HSE06 gives β-BeCl₂ a calculated least direct gap of 7.82 eV and a calculated band gap with spin-orbit coupling of 7.81 eV. r²SCAN+U predicts that MoCd₂KF₈ in P2/m has a calculated least direct gap of 2.81 eV. GW (G₀W₀@r²SCAN) gives InSiTe3 in P-31m a calculated least direct gap of 1.34 eV, a quasiparticle weight at valence top of 0.76, a quasiparticle weight at conduction bottom of 0.78, a calculated band gap with spin-orbit coupling of 0.95 eV and a calculated least direct gap with spin-orbit coupling of 1.32 eV. HSE06 gives RhNaF₄ in P2₁/c a calculated least direct gap of 3.17 eV and a calculated band gap with spin-orbit coupling of 3.11 eV. HSE06 gives NpTl₂I₂Cl₄ in C2/m a calculated least direct gap of 2.49 eV. r²SCAN gives Sr2NiHfS5 in Cmc21 a calculated least direct gap of 0.38 eV and a calculated band gap with spin-orbit coupling of 0.36 eV. HSE06 gives TaC₂H₆SeCl₅ in Cmc2₁ a calculated least direct gap of 3.23 eV, a calculated band gap with spin-orbit coupling of 3.14 eV and a calculated least direct gap with spin-orbit coupling of 3.14 eV. r²SCAN+rVV10 gives C₁₄H₁₄MoO₆ in P1̄ a calculated least direct gap of 2.65 eV. HSE06 predicts that La2V2N5 in P1 has a calculated least direct gap of 1.46 eV. HSE06 gives TiLi₂Cs₂Te₄ in C222 a calculated least direct gap of 2.10 eV, a calculated band gap with spin-orbit coupling of 1.95 eV and a calculated least direct gap with spin-orbit coupling of 2.07 eV. HSE06 gives MnPaSe3 in Cmcm a calculated least direct gap of 1.25 eV. r²SCAN+U gives MoMnSr₂O₆ in I4/m a calculated least direct gap of 1.18 eV. HSE06 predicts that SnKIO₆ in P312 has a calculated least direct gap of 4.32 eV, a calculated band gap with spin-orbit coupling of 4.23 eV and a calculated least direct gap with spin-orbit coupling of 4.33 eV. r²SCAN+rVV10 predicts that C₂₀H₂₄N₂O₆S₂ in P1̄ has a calculated least direct gap of 4.05 eV. As measured, Al2ZnSe4 (I-4) has a band gap of 3.52 eV (13 K, optical energy gap). HSE06 gives Al₂ZnSe₄ in P4̄2m a calculated least direct gap of 3.09 eV and a calculated band gap with spin-orbit coupling of 2.99 eV. HSE06 predicts that TaYS₄ in C2/c has a calculated least direct gap of 2.35 eV, a calculated band gap with spin-orbit coupling of 2.34 eV and a calculated least direct gap with spin-orbit coupling of 2.35 eV. HSE06 gives Mn₃NiO₈ in R3̄m a calculated least direct gap of 2.90 eV. HSE06 predicts that Rb6KO4 in P63mc has a calculated least direct gap of 0.26 eV. HSE06 predicts that ZrAuF₆ in P1̄ has a calculated least direct gap of 3.26 eV and a calculated band gap with spin-orbit coupling of 3.06 eV. r²SCAN+rVV10 predicts that C₉H₇FO in P1̄ has a calculated least direct gap of 3.13 eV. HSE06 predicts that VCaO₂ in R3̄m has a calculated least direct gap of 3.37 eV. HSE06 predicts that RbBO₂ in R3̄c has a calculated least direct gap of 5.72 eV and a calculated band gap with spin-orbit coupling of 5.72 eV. r²SCAN predicts that ZnMnS2 in P3m1 has a calculated least direct gap of 2.47 eV. HSE06 gives DyTb₂Li₃S₆ in C2/m (remark: 4f levels left out) a calculated least direct gap of 3.34 eV. HSE06 gives Rb2AgPu3O12 in R-3m a calculated least direct gap of 2.23 eV. HSE06 gives Ag2ZnFeF7 in Imma a calculated least direct gap of 2.93 eV. HSE06 predicts that Gd₂PmN₃ in P3̄m1 (remark: 4f levels left out) has a calculated least direct gap of 0.56 eV. HSE06 gives HgCeF₆ in Fm3̄m a calculated least direct gap of 4.20 eV, a calculated band gap with spin-orbit coupling of 3.93 eV and a calculated least direct gap with spin-orbit coupling of 3.93 eV. HSE06 gives Dy₂Ba₃O₅Cl₂ in I4/mmm (remark: 4f levels left out) a calculated least direct gap of 5.09 eV. HSE06 gives FeLiRbBr₄ in I4̄ a calculated least direct gap of 3.67 eV. HSE06 predicts that AgBaAs in I4₁md has a calculated least direct gap of 0.62 eV, a calculated band gap with spin-orbit coupling of 0.54 eV and a calculated least direct gap with spin-orbit coupling of 0.61 eV. r²SCAN predicts that ZnNiCr4S8 in F-43m has a calculated least direct gap of 0.56 eV.